Q: What does r2SCAN give for NaMgNbO4 in C2?
A: The theoretical density is 3.73 g/cm3, the energy relative to competing phases is 86 meV atom⁻¹ and the cohesive energy is 5.66 eV per atom.

Q: What does PBE0 give for RaHfF6 in P3m1, #156?
A: The formation energy from the elements is -3.98 eV per atom.

Task: estimate the PBE result for MgNiAl2 in Fm-3m, #225.
Answer: volume 14.7 Å³ per atom

Experiment gives Ba2BiTaO6 (R-3) a band gap of 3.2 eV (film, 40 nm, optical absorption).
Q: What does HSE06 give for cubic Ba2BiTaO6 in Fm-3m, #225?
A: The theoretical energy band gap is 3.72 eV.

Q: What does r2SCAN give for Fe3Rh in P4/mmm, #123?
A: The theoretical density is 8.93 g/cm3, the energy relative to competing phases is -14 meV atom⁻¹, the cohesive energy is 5.02 eV per atom and the density of states at the Fermi level is 0.32 per eV per atom.

Task: estimate the r²SCAN+U result for BaMnTc2O6 in P4_2mc, #105.
Answer: energy relative to competing phases 86 meV atom⁻¹

Q: What does r²SCAN+U give for NiMnF4 in P2/c?
A: The volume is 11.9 Å³ per atom.

Experiment gives VO (face-centred cubic, Fm-3m) a formation enthalpy of -431.8 kJ/mol (298 K).
Task: estimate the r²SCAN+U result for vanadium(II) oxide in R3m, #160.
Answer: formation energy from the elements -2.06 eV per atom